1. tetragonal HfNi2Si2 in I4/mmm, under uniaxial strain of -1% in the [110] direction: TPSS electronic density of states near the Fermi level (within about 0.2 eV) 0.529 states/eV per atom
2. Sr4Al5Ga in Amm2: rMS-RPBEl electronic density of states near the Fermi level (within about 0.2 eV) 0.582 states/eV per atom
3. tetragonal RuNiCuAl in P4mm: rev-vdW-DF2 electronic density of states near the Fermi level (within about 0.2 eV) 0.969 states/eV per atom, avg. Fermi velocity vF 2.934 10⁵ m/s
4. monoclinic Rh6PdCu in C2/m: r2SCAN+rVV10 electronic density of states near the Fermi level (within about 0.2 eV) 1.323 states/eV per atom
5. HfZrTi2V2Ru2 in P-4m2, on the lattice of HfZrTi2Mn2Ru2: r²SCAN electronic density of states near the Fermi level (within about 0.2 eV) 0.698 states/eV per atom, degree of spin polarisation around EF -60.65 %, highest spin magnetic moment among all atomic sites 2.187 μ_B
6. HfPdAg in I4mm, -1% uniaxial strain along [110]: HSE06 electronic density of states near the Fermi level (within about 0.2 eV) 0.257 states/eV per atom, avg. Fermi velocity vF 7.261 10⁵ m/s
7. cubic TiRu2Ga in Fm-3m, at the lattice parameters of TiCo2Ga: AM05+SOC electronic density of states near the Fermi level (within about 0.2 eV) 0.800 states/eV per atom
8. hexagonal YRu2Cd3 in P6/mmm, under 20 GPa pressure: r2SCAN+D3(BJ) electronic density of states near the Fermi level (within about 0.2 eV) 0.785 states/eV per atom
9. Ag4In3 in I4/mmm, at 20 GPa: SOGGA electronic density of states near the Fermi level (within about 0.2 eV) 0.249 states/eV per atom
10. monoclinic ordered NiGe0.5Si0.5 in P21/m, (001)-plane biaxial strain: +1%: GGA-PBEsol electronic density of states near the Fermi level (within about 0.2 eV) 0.261 states/eV per atom, energy relative to the unstrained structure 2.120 meV atom⁻¹, mean in-plane normal stress in the tension-positive convention 2.732 GPa
11. B2 NiMn: LDA electronic density of states near the Fermi level (within about 0.2 eV) 0.909 states/eV per atom, avg. Fermi velocity vF 3.071 10⁵ m/s, degree of spin polarisation around EF -48.59 %, highest spin magnetic moment among all atomic sites 3.240 μ_B
12. tetragonal Ni5Ag4 in I4/mmm, at the lattice parameters of Pd5Ag4: r²SCAN electronic density of states near the Fermi level (within about 0.2 eV) 0.837 states/eV per atom, degree of spin polarisation around EF -58.96 %, highest spin magnetic moment among all atomic sites 0.759 μ_B
13. tetragonal CoPd4Ni2Cu in P4mm: GGA-PBEsol electronic density of states near the Fermi level (within about 0.2 eV) 1.213 states/eV per atom, degree of spin polarisation around EF -67.75 %, highest spin magnetic moment among all atomic sites 1.984 μ_B
14. orthorhombic CaLaGaSn in Amm2: HSE06 electronic density of states near the Fermi level (within about 0.2 eV) 0.369 states/eV per atom, avg. Fermi velocity vF 4.007 10⁵ m/s, Voigt–Reuss–Hill shear modulus 32.32 GPa, VRH Young's modulus 79.80 GPa, Poisson's ratio (Hill) 0.234, aggregate compressional wave velocity VP 4.246 km s⁻¹
15. tetragonal NiPtAl2 in P4/mmm, shear strain of +1.5% between the [100] and [001] directions: LDA (VWN) electronic density of states near the Fermi level (within about 0.2 eV) 0.414 states/eV per atom, avg. Fermi velocity vF 6.638 10⁵ m/s
16. manganese aluminum boride MAB phase in Cmmm: LDA electronic density of states near the Fermi level (within about 0.2 eV) 0.652 states/eV per atom, degree of spin polarisation around EF 18.71 %, highest spin magnetic moment among all atomic sites 0.317 μ_B [experiment: ordered moment 0.71 μB (for Mn, 1.6 K, neutron powder diffraction)]
17. monoclinic ordered In0.6Ga0.4Sb in C2/m: TM electronic density of states near the Fermi level (within about 0.2 eV) 0.593 states/eV per atom
18. tetragonal CeOBiS2 in P4/nmm: MVS electronic density of states near the Fermi level (within about 0.2 eV) 1.696 states/eV per atom, degree of spin polarisation around EF 88.12 %, highest spin magnetic moment among all atomic sites 0.839 μ_B
19. tetragonal CrFe2Ni5 in I4/mmm: LDA (VWN) (remark: doubtful) electronic density of states near the Fermi level (within about 0.2 eV) 0.986 states/eV per atom, degree of spin polarisation around EF -59.12 %, highest spin magnetic moment among all atomic sites 2.410 μ_B
20. trigonal ordered Sr0.25Ca0.75Cu in P3m1, +2% [1-100] uniaxial strain, lateral dimensions fixed: HSEsol electronic density of states near the Fermi level (within about 0.2 eV) 0.436 states/eV per atom
21. Co7Al in Fm-3m, +0.8% biaxial strain in the (001) plane: r²SCAN electronic density of states near the Fermi level (within about 0.2 eV) 0.663 states/eV per atom, degree of spin polarisation around EF -61.44 %, highest spin magnetic moment among all atomic sites 1.879 μ_B, energy relative to the unstrained structure 0.321 meV atom⁻¹, mean in-plane normal stress in the tension-positive convention 0.743 GPa
22. Y2NiZn3 in Pmm2: WC electronic density of states near the Fermi level (within about 0.2 eV) 0.804 states/eV per atom
23. tetragonal Pd8Al in I4/mmm, under 6 GPa pressure: GGA-PBEsol electronic density of states near the Fermi level (within about 0.2 eV) 1.034 states/eV per atom
24. orthorhombic Co2Fe3Sn3 in Pmmm: r²SCAN electronic density of states near the Fermi level (within about 0.2 eV) 0.686 states/eV per atom, degree of spin polarisation around EF -51.64 %, highest spin magnetic moment among all atomic sites 2.966 μ_B